RuRhAl2 (P4/mmm), (110) facet, thickness t = 10.5 Å / DFT (PBEsol) / work function Φ 4.82 eV
ordered ZnS0.75Se0.25 (P3m1), neutral Zn-site vacancy (V_Zn) (site 4 of 4), supercell size: 32 atoms / DFT (PBE) / mean radial displacement of the defect's first coordination shell (positive outward) -0.018 Å / maximum change in position of a host atom 0.099 Å
Ca2ZnSn (Amm2) / PET-OMAD-S (machine-learned potential) (remark: without LO-TO splitting) / highest-frequency Γ mode without LO–TO splitting 198 cm⁻¹
Sn3PtSe8 (C2/m), sheet, 1 layer / rev-vdW-DF2 / valence band maximum below the vacuum level 5.96 eV
ordered Sn0.5Ge0.5Bi2S4 (C2/m), sheet, 1 ML / DFT-LDA / electron affinity (EA) 5.77 eV
chalcopyrite MgSiAs2, (110) facet, thickness t = 8.4 Å / HSEsol / theoretical electronic band gap 1.53 eV; vs measured: bulk MgSiAs2 (I-42d): optical gap 1.83 eV (at an unstated temperature)
ordered GeS0.5Se0.5, neutral S-site vacancy (V_S) in a sheet, supercell size: 36 atoms / DFT (PBEsol) / theoretical widest band gap in the vicinity of the Fermi level 0.580 eV / theoretical energy of the lowest unoccupied state relative to the highest occupied state 0.580 eV
ordered Ge0.875Si0.125 (C2/m), (110) facet, 13.0-Å-thick slab passivated with hydrogen / MACE-MPA-0 (machine-learned potential) / excess energy per unit surface area vs. the bulk and free H2 molecules 0.267 J/m^2
anti-CdI2-type CTa2, (11-20) facet, thickness t = 6.2 Å / DFT (PBEsol) / surface energy per unit area 3.90 J/m^2
t-HfO2 / BLYP / volume per atom 11.7 Å^3/atom; vs measured: HfO2 (P21/c): volume 11.53 Å³/atom (diffraction)
PbGeCSi (R3m), P substituting for C, 14.3% P / DFT (PBE) / DOS within ~0.4 eV of EF 0.141 states/eV per atom
gamma-InSe (R3m), sheet, 1 layer / PBE+D3(BJ) / hole conductivity effective mass (directional harmonic mean) 3.671 m_e
Cd3SSe2 (P-3m1), neutral S-site vacancy (V_S), relative to the pure elements, supercell of 24 atoms / PBE+D3(BJ) (remark: doubtful: it includes the strain energy of another functional's geometry) / ΔEf 2.53 eV
KSbS2 (C2/c), (001) facet, thickness t = 14.8 Å / HSE06@PBE / valence band maximum below the vacuum level 5.21 eV
ordered Ge0.5Si0.5O2 (I41md), (110) facet, thickness t = 6.5 Å / RPBE / surface energy per unit area 0.63 J/m^2
PtPdTe4 (C2/m) / DFT (PBEsol) / closest atom–atom distance 2.685 Å